- rhombohedral gallium(III) sulfide (R-3): DFT-PBE density 4.033 g/cm3, average nearest-neighbor distance 2.452 Å, cell length a 6.176 Å, c-axis length 17.62 Å, average distance from the Ga site to its 6 nearest neighbors 2.486 Å [expt.: Ga2S3 (β): density = 3.63 g/cm³ (300 K)]
- cubic CdLi3 (Fm-3m): revPBE+D3(BJ) DOS within ~0.2 eV of E_F 0.418 states/eV per atom, Fermi-surface average of v_F 8.088 10⁵ m/s, G_H 11.00 GPa, Young's modulus (Voigt–Reuss–Hill average) 29.19 GPa, single-crystal elastic constant C11 31.93 GPa, single-crystal elastic constant C12 26.02 GPa
- orthorhombic TiHfCSi (Pmn21): SCAN DOS within ~0.2 eV of E_F 0.425 states/eV per atom
- B1 neodymium monotelluride: DFT-r2SCAN (remark: without LO-TO splitting) ω_max(Γ) 141 cm-1
- orthorhombic TaLu3O7 (Cmmm): SevenNet-l3i5 (machine-learned potential) G_H 90.65 GPa, Young's modulus (Voigt–Reuss–Hill average) 230.3 GPa, ν (Hill average) 0.270, longitudinal sound velocity v_l (polycrystalline) 5.509 km s⁻¹, polycrystalline shear wave velocity 3.091 km s⁻¹, Debye temperature Θ_D from the average sound velocity 435.4 K
- orthorhombic SnTiBa2O6 (Pmm2), (100)-plane biaxial strain: +2.4%, cell clamped out of plane: rigid-ion Morse (force field) (remark: doubtful) E_strained − E_unstrained 16.14 meV/atom, average in-plane stress (tensile positive) 7.498 GPa
- MgZnO2 (P3m1): DFT (LDA) density 4.407 g/cm3, average nearest-neighbor distance 1.951 Å, cell length a 3.232 Å, c-axis length 5.069 Å, smallest separation between any zinc atom and another atom 1.958 Å
- C (Fd-3m): PBE0@PBE calculated band gap 5.91 eV [expt.: band gap = 5.3 eV (diamond, 298 K)]
- rhombohedral Zn2CdMg2O5 (R3m), -1.5% uniaxial deformation along [0001]: DFT-r2SCAN harmonic average of the effective mass of holes over crystal directions 0.903 m0, E_strained − E_unstrained 1.700 meV/atom, axial stress under uniaxial loading (tensile positive) -2.776 GPa
- trigonal GaInP2 (P3m1): B3PW91 calculated band gap 1.73 eV [expt.: GaInP2 (alloy, F-43m): band gap = 1.9 eV (295 K)]
- monoclinic PtHfSe4 (P2/m): PBE+D3(BJ) ΔH_f -0.76 eV atom⁻¹
- MoTiSe3Te (P21/m), +1% uniaxial strain along [100]: r2SCAN+rVV10 DOS within ~0.4 eV of E_F 0.298 states/eV per atom